Calculated properties

PBE+D3(BJ) run on InBi (indium monobismuthide) [#129] finished: cell volume per atom = 29.4 Å³/atom; vs experiment: volume 29.88 Å³/atom (diffraction)
PET-OMAD-S (machine-learned potential) run on BaCu₂SnSe₄ (BCTSe) [#40], -1.6% biaxial strain in the (100) plane finished: cell volume per atom = 25.2 Å³/atom; vs experiment: unstrained BaCu2SnSe4 (Ama2): volume 26.37 Å³/atom (298 K, diffraction)
CHGNet 0.3.0 (machine-learned potential) run on pre-perovskite lead titanium oxide finished: cell volume per atom = 15.4 Å³/atom; vs experiment: volume 14.65 Å³/atom (293 K, diffraction)
PET-OMat-S (machine-learned potential) run on Ni₂GeSi [#25], +0.8% uniaxial strain along [100] finished: cell volume per atom = 12.4 Å³/atom
LAK run on Ga₆AlSb₇ [#44], at 6 GPa finished: cell volume per atom = 27.8 Å³/atom
PBE run on Zn₂Cd₂SeTe₃ [#160] finished: cell volume per atom = 31.2 Å³/atom
PET-MAD-S 1.6 (machine-learned potential) run on LiAu₃ [#139] finished: cell volume per atom = 16.6 Å³/atom; vs experiment: LiAu3 (Pm-3m): volume 15.68 Å³/atom (diffraction)
rVV10 run on WMoTe4 [P-6m2], +1.6% uniaxial strain along [1-100] finished: cell volume per atom = 26.8 Å³/atom
r2SCAN run on Cu₂TlSe₂ [#139] finished: cell volume per atom = 21.3 Å³/atom
PET-MAD-S 1.6 (machine-learned potential) run on SnSi3Ge4 [Amm2], at 4 GPa finished: cell volume per atom = 22.0 Å³/atom
PBEsol run on CoNi₂Si₆ [#71], +1% uniaxial strain along [010] finished: cell volume per atom = 12.7 Å³/atom
PBEsol run on TiSiC₂ [#156], +1% biaxial strain in the (0001) plane finished: cell volume per atom = 11.7 Å³/atom
r2SCAN run on O3-NaCoO2 [R-3m] finished: cell volume per atom = 9.3 Å³/atom
PBE run on CuSn4 [Ccce] finished: cell volume per atom = 24.5 Å³/atom
PBE+U run on Rb₂KCrO₃ [#14] finished: cell volume per atom = 20.6 Å³/atom
PET-OMat-S (machine-learned potential) run on TiRu₂NbO₈ [#65] finished: cell volume per atom = 11.2 Å³/atom
r2SCAN run on Zr₃Ta₃Al₂C₄ [#156] finished: cell volume per atom = 14.5 Å³/atom
PBEsol run on Na₂H [#164] finished: cell volume per atom = 21.2 Å³/atom
PET-OMat-S (machine-learned potential) run on BaCaNb₂O₆ [#123], +1.5% biaxial strain in the (110) plane finished: cell volume per atom = 14.0 Å³/atom
PBEsol run on TbCuIn [#189], -0.75% biaxial strain in the (0001) plane finished: cell volume per atom = 20.3 Å³/atom
SevenNet-l3i5 (machine-learned potential) run on AlTaCo₆ [#123] finished: cell volume per atom = 11.8 Å³/atom
PET-OMat-S (machine-learned potential) run on Ag₃Au₃GaSb [#160] finished: cell volume per atom = 19.0 Å³/atom
PBE run on Fe₂Pt₂Co₃ [#139] finished: cell volume per atom = 12.7 Å³/atom
SevenNet-l3i5+D3(BJ) (machine-learned potential) run on Mg2ZnO3 [P-3m1], -1.2% uniaxial strain along [0001] finished: cell volume per atom = 9.5 Å³/atom